Within MACE-MPA-0 (machine-learned potential), Ni5Ge (Cmme, orthorhombic) is found to have a mean atomic volume of 11.2 A^3/atom. The (010) surface of La2NiAu2 (C2/m) (8.0 Å film) was studied in WC (remark: doubtful: it includes the strain energy of another functional's geometry), where its surface formation energy equals 1.36 J/m². The (11-20) surface plane of ordered Cd0.2Zn0.8S0.4Te0.6 (R3m, rhombohedral) (6.2 Å thick) was studied in HSE06, where its average nearest-neighbor distance equals 2.442 Å, its slab thickness d between the centres of the outermost atoms equals 4.755 Å and its minimum interatomic distance equals 2.261 Å. Within r2SCAN+D3(BJ), AsS (arsenic(II) sulfide) (P2_12_12_1, orthorhombic) is found to have a computed width of the largest electronic gap close to E_F of 1.726 eV and a computed HOMO-LUMO gap of 1.726 eV. Experimentally, AsS (P21/c) has a band gap of 2.4 eV (single crystal, photoconductivity threshold). Within r2SCAN, Nb3Fe3SO11 (P1, triclinic) (dopants far apart) (remark: not the ground state; doubtful: the run may have ended in a false, metastable or unconverged electronic or spin state) is found to have a total spin moment per cell of 28 μB. The (110) surface of NaSnF2Cl (P21/m) (10.0 Å film) was studied in PBEsol, where its ionization energy equals 5.98 eV. A neutral vacant As site (Va_As) in a sheet of SrGe2As2 (supercell of 35 atoms) was studied in r2SCAN, where its thickness excluding van der Waals radii equals 6.758 Å, its average outward relaxation of the first-neighbor shell around the defect equals -0.566 Å and its largest atomic shift in the host crystal equals 0.594 Å. A neutral Se self-interstitial (Se_i) in Cr2MnSe4 (P-1, triclinic) (supercell of 28 atoms) was studied in HSE06, where its computed width of the largest electronic gap close to E_F equals 0.505 eV, its computed HOMO-LUMO gap equals 0.505 eV, its total spin moment per cell equals 0.000 μB and its largest local magnetic moment (spin contribution) equals 4.376 μB.